{"formula": "MgO2Sr", "sg": "P4/nmm, no. 129", "xc": "AM05", "remark": "without LO-TO splitting", "highest-frequency Γ mode without LO–TO splitting [1/cm]": 617}
{"formula": "CdI2-type S2Si", "case": "+0.5% [11-20] uniaxial strain", "xc": "HSE06+D3", "calculated min. direct gap [eV]": 2.904, "strain energy [meV/atom]": 0.284, "axial stress under uniaxial loading (tensile positive) [GPa]": 1.004}
{"formula": "FeLaSi3", "sg": "I4mm, no. 107", "xc": "HSE12s", "V/N [Å³/atom]": 16.6}
{"formula": "Cu2GeSSeTe", "sg": "P21, no. 4", "case": "using the Cu2SnSTeSe cell parameters", "xc": "HSE", "calculated min. direct gap [eV]": 0.587}
{"formula": "Ag2BaNi3", "sg": "P6/mmm, no. 191", "xc": "TM", "mean density of states in a window of roughly ±0.2 eV centred on EF [states/eV per atom]": 0.921}
{"formula": "NbRuBi", "sg": "F-43m", "xc": "GGA-PBEsol", "single-crystal elastic constant C44 [GPa]": 45.94, "Poisson's ratio (Hill)": 0.357, "speed of sound (longitudinal, polycrystalline) [km s⁻¹]": 4.634, "transverse acoustic velocity vT in polycrystalline form [km s⁻¹]": 2.183, "Debye temperature ΘD from the average sound velocity [K]": 268.7}
{"formula": "BiCsF4", "sg": "P4/mmm, no. 123", "xc": "M11-L", "calculated min. direct gap [eV]": 3.486}
{"formula": "Cs2F5Mo", "sg": "P4/mmm, no. 123", "xc": "HSE", "remark": "not the ground state", "calculated energy gap [eV]": 3.35}
{"formula": "LaLuO8Ta2", "sg": "C2, no. 5", "xc": "HSEsol", "calculated energy gap [eV]": 5.56}
{"formula": "MgPb2Se3", "sg": "P-3m1, no. 164", "case": "+2.4% equibiaxial strain in (0001)", "xc": "PET-OMat-S (machine-learned potential)", "strain energy [meV/atom]": 6.634, "average in-plane stress (σxx + σyy)/2 (tensile > 0) [GPa]": 1.600}
{"formula": "CaO2Sr", "sg": "R-3m, no. 166", "xc": "AM05", "B0 [GPa]": 101}
{"formula": "ClF6K", "sg": "R-3, no. 148", "xc": "SevenNet-l3i5 (machine-learned potential)", "remark": "doubtful", "E_form [eV atom⁻¹]": -1.26}
{"formula": "LaIBr2", "sg": "Cmc21", "case": "-1% uniaxial strain along [100]", "xc": "rVV10", "min. optical phonon freq. at Γ (imag. as negative) [1/cm]": 46.92}
{"formula": "AlClS", "sg": "P3m1, no. 156", "xc": "r2SCAN+D3(BJ)", "remark": "without LO-TO splitting", "highest-frequency Γ mode without LO–TO splitting [1/cm]": 585}
{"formula": "TeZn", "sg": "P42/mnm, no. 136", "xc": "HSE", "calculated energy gap [eV]": 2.34, "experimental value": "TeZn (F-43m): band gap 2.2 eV (approximate)"}
{"formula": "ilmenite-type O3SiZn", "sg": "R-3, no. 148", "case": "-0.75% [1-100] uniaxial strain", "xc": "rigid-ion Morse (force field)", "V/N [Å³/atom]": 9.0, "experimental value": "unstrained O3SiZn (C2/c): volume 11.05 Å³/atom (diffraction)"}
{"formula": "Co3Si", "sg": "P63/mmc, no. 194", "xc": "HISS", "remark": "without LO-TO splitting", "highest-frequency Γ mode without LO–TO splitting [1/cm]": 381}
{"formula": "BaRhZn2", "sg": "R3m, no. 160", "xc": "r²SCAN", "V/N [Å³/atom]": 23.6}
{"formula": "baddeleyite-type NNbO", "case": "+0.5% equibiaxial strain in (010)", "xc": "GGA-PBEsol", "remark": "without LO-TO splitting", "highest-frequency Γ mode without LO–TO splitting [1/cm]": 791}
{"formula": "Cu4Te4Ti", "sg": "I-42m, no. 121", "case": "+1.5% axial strain along [110] at fixed cross-section", "xc": "LDA", "calculated min. direct gap [eV]": 1.167}
{"formula": "Be4Se2Te3Zn", "sg": "I-4m2, no. 119", "xc": "GGA-PBEsol", "E_form [eV atom⁻¹]": -0.48}
{"formula": "Al4CuRh3", "sg": "P4/mmm, no. 123", "xc": "optPBE-vdW", "remark": "without LO-TO splitting", "highest-frequency Γ mode without LO–TO splitting [1/cm]": 376}
{"formula": "HfPt2S6", "sg": "C2/m, no. 12", "xc": "HSE", "calculated energy gap [eV]": 1.92}
{"formula": "AsCu3Te4", "sg": "P-43m, no. 215", "case": "at 0.5 GPa", "xc": "SevenNet-0 (machine-learned potential)", "V/N [Å³/atom]": 27.2}